DFT results

formula & space group & system & lab value & theory & calculated band gap [eV] \\
\hline
GaBAs$_2$ & #160 & +1% isotropic strain within the (10$\bar{1}$0) plane & - & LDA & 0.25 \\
Cs2SnBr4I2 & I4/mmm & - & Cs2SnBr4I2 (alloy, Fm-3m): optical gap = 1.63 eV (film, UV-vis-NIR absorption edge) & r2SCAN+D3(BJ)-ATM+SOC & 0.85 \\
Ti$_2$WRh$_3$ & #123 & - & - & PBEsol & 0.00 \\
ZnN$_2$ & #12 & constrained to the HgN$_2$ lattice & - & HSE06 & 0.87 \\